DFT results

monoclinic SrInPaO5 [#15] by HSE06 → calculated band gap 4.35 eV
rhombohedral Cs2ScTe3O12 [#166] by r²SCAN → calculated band gap 0.00 eV
trigonal InGaTe [#156] by HSE06 → calculated band gap 0.00 eV
tetragonal DyNbO4 by HSE06 (remark: 4f levels left out) → calculated band gap 5.46 eV [lab value: DyNbO4 (monoclinic fergusonite, C2/c): band gap = 4.93 eV (powder, UV-vis diffuse reflectance)]
triclinic ReClF3 [#2] by r2SCAN+rVV10 → calculated band gap 1.52 eV
monoclinic KCuOsCl6 [#5] by HSE06 → calculated band gap 0.99 eV
monoclinic LiCaAcSe3 [#11] by HSE06 → calculated band gap 2.26 eV
monoclinic ordered K0.5Na0.5CeSe2 [#10] by r2SCAN+rVV10 → calculated band gap 0.84 eV
orthorhombic Mg2Au9Zn3 [#21] by r²SCAN → calculated band gap 0.00 eV
monoclinic Bi2S3 [#12] by HSE06 → calculated band gap 1.78 eV [lab value: Bi2S3 (phase not stated): band gap = 1.3 eV (direct, approximate)]
triclinic C12H22O6Zn [#2] by HSE06 → calculated band gap 4.26 eV
tetragonal ordered Cs0.6Na0.4I0.6Br0.4 [#139] by r2SCAN+rVV10 → calculated band gap 4.17 eV